Computed values

1. B20 CrSi, +1.5% (111) biaxial strain: PET-OMAD-S (machine-learned potential) volume 12.0 Å³/atom [experimental value: unstrained CrSi (P213): volume = 12.33 Å³/atom (diffraction)]
2. La4Zn2Mg in R-3m: r²SCAN density 5.696 g/cm³, mean distance to the nearest neighbour 3.165 Å, lattice constant a 5.306 Å, lattice constant c 25.50 Å, mean distance from the Mg site to its 14 nearest neighbours 3.468 Å
3. CaCuF6 in C2/m: WC (remark: doubtful: it includes the strain energy of another functional's geometry) formation energy -2.18 eV/atom
4. monoclinic Cd2Hg8Se3STe6 in Pm: SCAN0 calculated smallest direct gap 0.466 eV
5. VPt2Ge in I4/mmm: OFR2 (remark: not the ground state) density of states within about 0.2 eV of the Fermi level 0.575 states/eV per atom, mean Fermi velocity 4.587 10⁵ m/s, spin polarisation near the Fermi level 6.12 %, largest spin moment on one atom 1.268 μB
6. trigonal Ru2AgCu5 in P3m1, under uniaxial strain of +1.5% in the [0001] direction: vdW-DF-cx density of states within about 0.2 eV of the Fermi level 0.805 states/eV per atom
7. orthorhombic MgGa2SnN4 in Pmm2: r²SCAN+SOC formation energy -0.33 eV/atom
8. orthorhombic Ti5Ir6Al in Immm: MACE-MPA-0 (machine-learned potential) volume 14.8 Å³/atom